First-principles data

Formula	Space group	System	Method	Result	experiment
MoWS4	P-6m2	+0.8% biaxial strain in the (0001) plane	DFT (LDA)	calculated direct band gap 1.410 eV	unstrained Mo0.5W0.5S2 (alloy, 2H, P63/mmc): smallest direct gap = 1.94 eV (80 K, reflectance spectroscopy)
ZrSnSe$_4$	No. 65	at 6 GPa	rev-vdW-DF2	density of states within about 0.2 eV of the Fermi energy 0.211 states/eV per atom	-